{"formula": "disilicon carbide", "sg": "C2221, No. 20", "xc": "PET-MAD-S 1.6 (machine-learned potential)", "formation energy from the elements [eV atom⁻¹]": 0.4}
{"formula": "Zn2GaAl3O8", "sg": "R-3m", "xc": "PBE", "calculated largest energy gap near the Fermi level [eV]": 3.623, "calculated HOMO-LUMO energy gap ΔEHL [eV]": 3.623}
{"formula": "HfZrO4", "sg": "P-4m2", "case": "neutral Hf vacancy, 24-atom cell", "xc": "PBEsol", "total spin moment ms of the cell [μB]": 4, "maximum atom-resolved spin moment [μB]": 0.554}
{"formula": "BaCl2", "case": "(001) film, about 9 Å thick", "xc": "r2SCAN+D4", "ionization potential (IP) [eV]": 7.2}
{"formula": "NbO5Ta", "sg": "Pm, No. 6", "case": "Mo at the Nb position, site fraction 1/4", "xc": "TPSS", "remark": "doubtful: the moment doesn't fit the electron count, so bands are partly filled on this k-mesh", "total spin moment ms of the cell [μB]": 0.778, "maximum atom-resolved spin moment [μB]": 0.616}
{"formula": "AuCuSn2", "sg": "P-3m1, No. 164", "case": "(11-20)-oriented surface, slab thickness = 4.3 Å", "xc": "PBE", "WF [eV]": 4.4}
{"formula": "FeTe2Zr6", "sg": "P31m, No. 157", "case": "Se at the Te position, site fraction 1/6", "xc": "PBEsol", "DOS within ~0.4 eV of EF [states/eV per atom]": 0.841}
{"formula": "AlNbRu2", "sg": "P4/mmm, No. 123", "case": "(110)-oriented surface, slab thickness = 6.6 Å", "xc": "PBE", "mean nearest-neighbour distance [Å]": 2.611, "slab thickness between the outermost nuclei [Å]": 4.580, "separation of the closest pair of atoms [Å]": 2.532}
{"formula": "Cd3Zn2Te5", "sg": "Imm2", "case": "Cl substituting for Te (next to 1 Cd and 3 Zn), 20% Cl", "xc": "r2SCAN", "cell length a [Å]": 4.612, "lattice constant b [Å]": 22.34, "lattice constant c [Å]": 6.208, "average distance from the dopant site to its 4 nearest neighbors [Å]": 2.639, "lattice volume change on a per-atom basis [%]": -1.340}
{"formula": "PtS3SeSn", "case": "ultrathin sheet", "xc": "MACE-MPA-0 (machine-learned potential)", "formation energy from the elements [eV atom⁻¹]": -0.4}
{"formula": "AsIn4PSb2", "sg": "R3m, No. 160", "case": "neutral In-on-Sb antisite (site 1 of 2), supercell size: 32 atoms, reference: pure elements", "xc": "r2SCAN", "remark": "doubtful: it includes the strain energy of another functional's geometry", "formation enthalpy [eV]": 1.1}
{"formula": "Al4Co6TaTi", "sg": "Pmm2, No. 25", "xc": "MACE-MPA-0 (machine-learned potential)", "mean atomic volume [Å^3/atom]": 12}
{"formula": "O3Pb4S", "case": "ultrathin sheet", "xc": "PBE", "remark": "doubtful", "directionally averaged hole effective mass (harmonic mean) [mₑ]": 0.518}
{"formula": "zinc-blende AlP", "sg": "F-43m", "case": "(110) surface, 9.7 Å film", "xc": "PBE", "ionization potential (IP) [eV]": 5.6}
{"formula": "PtPdNi2", "sg": "Pmmm", "case": "(110) surface, 8.7 Å film", "xc": "PBEsol", "calculated band-gap energy [eV]": 0.0}
{"formula": "YSc2InN4", "sg": "I-4m2", "case": "(100) surface, 4.7 Å film", "xc": "PBE", "mean nearest-neighbour distance [Å]": 2.184, "slab thickness between the outermost nuclei [Å]": 2.704, "separation of the closest pair of atoms [Å]": 2.101}
{"formula": "B27 iron monoboride", "xc": "r2SCAN", "DOS within ~0.4 eV of EF [states/eV per atom]": 0.566, "DOS spin polarization near EF [%]": -38.98, "maximum atom-resolved spin moment [μB]": 2.002, "lab value": "ordered moment 1.1 μB (for Fe, 4 K, magnetisation)"}
{"formula": "Hf5Sc", "sg": "P-62m, No. 189", "case": "(10-10)-oriented surface, slab thickness = 14.3 Å", "xc": "PBE", "calculated band-gap energy [eV]": 0.0}
{"formula": "Mg2AuAgZn2", "sg": "P-6m2", "case": "Cd substituting for Zn (next to 3 Au), 1 in 12", "xc": "PBE", "cell length a [Å]": 4.559, "lattice constant c [Å]": 5.927, "average distance from the dopant site to its 3 nearest neighbors [Å]": 2.748, "lattice volume change on a per-atom basis [%]": 1.458}
{"formula": "CdHgSe4Zn2", "sg": "Pmm2, No. 25", "xc": "PBE", "mean atomic volume [Å^3/atom]": 27}
{"formula": "Ga4SSe3", "sg": "R3m, No. 160", "case": "neutral Ga-on-Se antisite (site 2 of 3), 32-atom host supercell", "xc": "vdW-DF-C09", "remark": "doubtful: the moment doesn't fit the electron count, so bands are partly filled on this k-mesh", "total spin moment ms of the cell [μB]": 0.630, "maximum atom-resolved spin moment [μB]": 0.204}
{"formula": "B4C4CaPb", "sg": "I422, No. 97", "xc": "PBE", "mean atomic volume [Å^3/atom]": 12}
{"formula": "N2NbTa", "sg": "Imm2, No. 44", "case": "(100)-oriented surface, slab thickness = 5.8 Å", "xc": "PBEsol", "surface energy per unit area [J m⁻²]": 3.5}
{"formula": "Ta2NbN3", "sg": "Imm2", "case": "(010) surface, 13.5 Å film", "xc": "PBEsol", "surface energy per unit area [J m⁻²]": 3.4}
{"formula": "hcp nickel", "sg": "P63/mmc, No. 194", "case": "(0001)-oriented surface, slab thickness = 8.2 Å", "xc": "LDA", "DOS within ~0.2 eV of EF [states/eV per atom]": 1.963, "DOS spin polarization near EF [%]": -81.81, "maximum atom-resolved spin moment [μB]": 0.629}
{"formula": "CaB6", "sg": "Pm-3m", "xc": "r2SCAN", "mean atomic volume [Å^3/atom]": 10, "lab value": "volume 10.21 Å³/atom (diffraction)"}
{"formula": "AsGaInSb", "sg": "R3m, No. 160", "xc": "PBE", "cell length a [Å]": 4.386, "lattice constant c [Å]": 21.49, "theoretical density [g cm⁻³]": 5.307, "mean nearest-neighbour distance [Å]": 2.589, "average distance from Ga to its 4 nearest neighbors [Å]": 2.639}
{"formula": "wurtzite MgTe", "sg": "P63mc", "case": "Ga substituting for Mg, 1 in 18", "xc": "mBJ", "calculated largest energy gap near the Fermi level [eV]": 1.732, "calculated HOMO-LUMO energy gap ΔEHL [eV]": 0.099, "lab value": "undoped MgTe (β, wurtzite, P63mc): band gap 3.49 eV (direct)"}
{"formula": "Ag2CuSn", "sg": "Pmn21, No. 31", "case": "In at the Sn position, site fraction 1/8", "xc": "PBEsol", "DOS within ~0.4 eV of EF [states/eV per atom]": 0.269}
{"formula": "HfO8Sn3", "sg": "P2/m, No. 10", "case": "Ga at the Sn position (site 2 of 2), site fraction 1/6", "xc": "PBE", "ΔE_sub [eV]": 1.6}
{"formula": "rock-salt ScN", "sg": "Fm-3m", "case": "(001) surface, 13.6 Å film", "xc": "PET-OMat-S (machine-learned potential)", "surface energy per unit area [J m⁻²]": 1.2}
{"formula": "MgO2Zn", "sg": "P3m1, No. 156", "case": "(11-20)-oriented surface, slab thickness = 6.5 Å", "xc": "SevenNet-l3i5+D3(BJ) (machine-learned potential)", "surface energy per unit area [J m⁻²]": 1.4}